Simulation summary

formula  symmetry  case  theory  remark  result  observed
Ga2PAs  P3m1  -  PBEsol+D3(BJ)  -  shear modulus (VRH average) 46.50 GPa; aggregate Young's modulus Y (VRH) 116.7 GPa; C11 147.9 GPa; C12 51.71 GPa; C13 34.83 GPa  -
La2BiAlO6  P4/mmm, tetragonal  -  RPBE  doubtful  DOS near EF (about ±0.2 eV) 0.321 states/eV per atom  -
GeSi5  Cm, monoclinic  (001) in-plane biaxial strain of -1.2%  PBE0@PBE  -  computed minimum vertical band gap 1.580 eV  -
La2NiSiO6  P4/mmm, tetragonal  -  GGA-PBE  -  DOS near EF (about ±0.2 eV) 0.183 states/eV per atom; near-EF spin polarization -49.92 %; maximum site-projected spin moment 0.505 μ_B  -
W6C5  C2/m, monoclinic  uniaxial strain ε = +0.5% along [100]  LDA  -  volume per atom 10.7 Å3/atom  -
zinc zirconate (ZnZrO3)  R3c, rhombohedral  -  rigid-ion Morse (force field)  -  bulk modulus 180 GPa  -
CdZn3S3Se  Cm, monoclinic  (001) in-plane biaxial strain of +0.8%  GGA-PBE  -  static relative permittivity 10.0  -
Mn2Fe3Co3  Pmm2, orthorhombic  -  GGA-PBEsol  doubtful  lattice parameter along the a axis 2.443 Å; cell parameter along the b axis 7.818 Å; c 4.244 Å; ρ 9.306 g/cc; mean NN distance 2.397 Å  -
CdZn3O4  Amm2  -  TPSS  doubtful: it includes the strain energy of another functional's geometry  formation energy per atom -1.27 eV atom⁻¹  -
Nb5CN4  R-3m, rhombohedral  under 6 GPa  r²SCAN  -  volume per atom 10.7 Å3/atom  -
CoGe  P63/mmc  -  LAK  doubtful: it includes the strain energy of another functional's geometry  formation energy per atom 0.60 eV atom⁻¹  -
SnCdO2  Cm, monoclinic  -  HSE06@PBE  -  computed minimum vertical band gap 2.114 eV  -
Ag2CuHgAs2S6  P1, triclinic  -  GGA-PBEsol  -  formation energy per atom -0.13 eV atom⁻¹  -
TlPbBr3  Pm-3m  on the lattice of KPbBr3  GGA-PBEsol  -  mh* (harmonic average over directions) 0.134 m₀; shear modulus (VRH average) 6.46 GPa; aggregate Young's modulus Y (VRH) 17.54 GPa; C11 51.03 GPa; C12 5.27 GPa  -
rock-salt lanthanum monoantimonide  Fm-3m, cubic  -  PBE+D4  -  bulk modulus 57 GPa  bulk modulus = 71.5 GPa
RuCu9Al2  P-3m1, trigonal  under 2.5 GPa  GGA-PBE  -  DOS near EF (about ±0.4 eV) 0.469 states/eV per atom  -
Ni4AgAuSn2  P4/mmm, tetragonal  -  GGA-PBE  -  lattice parameter along the a axis 4.375 Å; c 6.218 Å; ρ 10.84 g/cc; mean NN distance 2.681 Å; d_min(Ni–first shell) 2.679 Å; largest Ni–ligand distance in the first coordination shell 2.688 Å  -
AgBSe2  I-42d, tetragonal  under 1.5 GPa  GGA-PBE  -  computed band gap 1.69 eV  -
InScN2  I-42d, tetragonal  -  GGA-PBEsol  -  mh* (harmonic average over directions) 1.624 m₀; total energy with respect to the P3m1 structure 26.17 meV atom⁻¹  -
rutile titanium(IV) oxide  -  (001) in-plane biaxial strain of +2.25%  r²SCAN  -  lowest optical phonon frequency at Γ (imaginary shown as negative) 19.46 1/cm  -
lead zirconate titanate 50/50 (Pb2ZrTiO6)  R3m, rhombohedral  -  HSE06  -  computed minimum vertical band gap 4.253 eV  -
bulk Janus 3R-MoSSe  -  under 1 GPa  GW (G₀W₀@PBE)  -  computed band gap 0.98 eV  MoSSe (P3m1): optical gap = 1.78 eV (film, 1 layer, 0 K, photoluminescence of the neutral exciton)
SnGe7  Pmm2, orthorhombic  (001) in-plane biaxial strain of -1.6%  GGA-PBE  -  largest Sn–ligand distance in the first coordination shell 2.765 Å; out-of-plane strain ε⊥ for the (001) orientation 0.891 %  -
CdNi2O4  I41/amd, tetragonal  -  GGA-PBEsol  -  DOS near EF (about ±0.4 eV) 0.524 states/eV per atom; near-EF spin polarization 71.30 %; maximum site-projected spin moment 0.722 μ_B; total energy with respect to the Fd-3m structure -0.24 meV atom⁻¹  -
AgPb  Pm-3m  -  EAM (force field)  -  shear modulus (VRH average) 10.60 GPa; aggregate Young's modulus Y (VRH) 30.21 GPa; C11 69.56 GPa; C12 66.03 GPa; C44 27.45 GPa; VRH Poisson's ratio 0.425  -
hexagonal close-packed lanthanum metal  -  (0001) in-plane biaxial strain of +1.6%  BLYP  -  DOS near EF (about ±0.2 eV) 2.189 states/eV per atom; mean carrier speed at the Fermi energy 3.075 10⁵ m/s; strain energy 3.031 meV atom⁻¹; average of the two in-plane principal stresses (tension taken as positive) 0.724 GPa  -
diamond cubic Si  Fd-3m  -  GGA-PBE  -  bulk modulus 89 GPa  bulk modulus = 98.8 GPa (isothermal)
Sn2GePb  R3m, rhombohedral  -  GGA-PBE  -  volume per atom 35.2 Å3/atom  -
La4FeCo3Si4  I-42m, tetragonal  -  SevenNet-l3i5 (machine-learned potential)  without LO-TO splitting  top zone-centre optical mode 347 1/cm  -
4H-carborundum  P63mc, hexagonal  uniaxial strain ε = -3% along [0001]  GFN1-xTB (tight binding)  -  strain energy 14.04 meV atom⁻¹; stress along the uniaxial loading direction (positive for tension) -13.37 GPa  -
B2NP  R3m, rhombohedral  uniaxial strain ε = +0.8% along [0001]  GGA-PBEsol  -  strain energy 0.980 meV atom⁻¹; stress along the uniaxial loading direction (positive for tension) 4.603 GPa  -
Zr3Ti3Hg2  R32, rhombohedral  (10-10) in-plane biaxial strain of +1%  LDA  -  c 9.268 Å; ρ 9.093 g/cc; mean NN distance 2.719 Å; d_min(Zr–first shell) 2.642 Å; largest Zr–ligand distance in the first coordination shell 3.317 Å; out-of-plane strain ε⊥ for the (10-10) orientation -0.843 %  -